Computed values

| compound | symmetry | case | method | remark | calculated E_g [eV] | lab value |
|---|---|---|---|---|---|---|
| MoSSe | P3̄m1 | - | HSE06@PBE | - | 1.04 | MoSSe (P3m1): optical gap = 1.78 eV (film, 1 layer, 0 K, photoluminescence of the neutral exciton) |
| rock-salt LaAs | - | - | HSE03 | doubtful: the step to a band edge, which was taken from another method's bands, may not hold here | 0.00 | - |
| Cs₂NaLiSiO₄ | P1 | - | HSE | - | 4.75 | - |
| Ge₂N₂O | Cmc2₁ | - | HSE | - | 4.66 | - |
| In₅Al₃AsPSb₆ | Pm | - | PBE0 | - | 1.38 | - |
| (112̄0)-oriented TaMoN₂ surface | P3m1 | 4.6 Å film | GGA-PBE | - | 0.00 | - |
| Pb₂SnSiO₆ | R3̄ | - | HSE06@PBE | - | 3.01 | - |
| Li3LaBi2 | P-3m1 | - | LDA (VWN) | doubtful: the gap is so narrow that the bands may be crossed or inverted | 0.14 | - |
| Pb₄SnS₅ | I4/mmm | - | HSEsol | - | 0.41 | Pb0.8Sn0.2S (alloy, Pnma): band gap = 1.22 eV (295 K, diffuse reflectance) |
| Pb₃S₂Se | C2/m | - | HSE | - | 0.95 | - |
| (112̄0)-oriented MoN surface | P6₃/mmc | 4.3 Å film | GGA-PBEsol | - | 0.00 | bulk MoN (P63mc): band gap = 0 eV (a metal, no gap) |
| MgGe3O4 | P21/m | - | HSE06@PBE | - | 1.89 | - |
| 1T-Sc2CCl2 | P-3m1 | sheet, 3 layers | LDA (VWN) | - | 0.73 | - |
| Cd4TeSe3 | P-43m | - | GGA-PBE | - | 0.44 | - |
| LaLuO₃ | P2₁/m | - | r²SCAN | - | 4.35 | LaLuO3 (Pnma): optical gap = 5.6 eV (at an unstated temperature, on a single crystal) |
| Sc₃In₂Ga₃BAl₃N₁₂ | P3 | - | r²SCAN | - | 2.10 | - |